First-principles data

formula & space group & system & functional & result & experiment \\
\hline
GaAlN2 & R3m & - & rev-vdW-DF2 & calculated smallest direct gap 2.623 eV & - \\
trigonal AlB2N2P & P3m1 & - & PET-OMat-S (machine-learned potential) & energy of formation -0.63 eV/atom & - \\
AlB2-type TiB2 & P6/mmm & at 7.5 GPa & PET-OMAD-S (machine-learned potential) & shear modulus (Hill average) 267.9 GPa; Young's modulus (Hill average) 604.7 GPa; elastic constant C11 699.1 GPa; elastic constant C12 90.43 GPa; elastic constant C13 104.2 GPa; elastic constant C33 478.7 GPa & TiB2 (P6/mmm) at ambient pressure: shear modulus 263 GPa (isotropic average), Young's modulus 548 GPa (polycrystal, 98.9% dense, micro-indentation at 3 N), C11 660 GPa (single crystal, dynamic resonance), C12 48 GPa (single crystal, dynamic resonance), C13 93 GPa (single crystal, dynamic resonance), C33 432 GPa (single crystal, dynamic resonance) \\
wurtzite InN & P63mc & at 5 GPa & HSE06+D3(BJ) & calculated smallest direct gap 0.892 eV & InN (P63mc) at ambient pressure: band gap 0.7 eV (300 K, direct) \\